Crystal & Symmetry & Case & Theory & net magnetic moment μ [μB/atom] & experiment \\
\hline
VMo$_2$PtTe$_8$ & P2/m, monoclinic & - & BEEF-vdW & 0.14 & - \\
Fe3Co3Pt2 & P4mm & - & DFT-PBEsol & 1.74 & - \\
PbFe$_2$Cl$_6$ & P-31m, trigonal & at the lattice parameters of PbMn$_2$Cl$_6$ & DFT-r2SCAN & 0.89 & - \\
NiAg$_4$Cu$_3$ & C2/m, monoclinic & at the lattice parameters of Ag$_4$PtCu$_3$ & DFT-PBEsol & 0.00 & - \\
CrNi$_6$Sn & P4/mmm, tetragonal & +2% axial strain in the [001] direction & DFT (LDA) & 0.22 & - \\
fct CoPt & - & parallel spin configuration & SOGGA & 1.10 & CoPt (P4/mmm): net moment = 1.2 μB/atom \\
SrV$_3$Mn$_4$O$_{12}$ & R-3, rhombohedral & - & DFT-r2SCAN & 1.05 & - \\
Mg$_2$Y$_2$MnS$_6$ & C2/m, monoclinic & - & rSCAN & 0.45 & - \\
NbWCo10 & P312 & at 1.5 GPa & DFT-PBEsol & 0.73 & - \\
LaFe & Cmcm & - & DFT-r2SCAN & 0.79 & - \\
Fe4Pt4Ni & I4/mmm & - & DFT-PBEsol & 1.48 & - \\
MoNO$_5$ & C2/c, monoclinic & at 4 GPa & DFT-PBEsol & 0.10 & - \\
Li3NpS4 & Pmmm & - & DFT-r2SCAN & 0.25 & - \\
Eu & P6$_3$/mmc, hexagonal & - & MVS & 8.54 & - \\
CoNi$_3$ & I4/mmm, tetragonal & - & DFT-r2SCAN & 0.99 & CoNi3 (alloy, Fm-3m): saturation moment per atom = 0.9625 μB (magnetic induction) \\
CoSb2O6 & P-31m & - & B3PW91 & 0.33 & - \\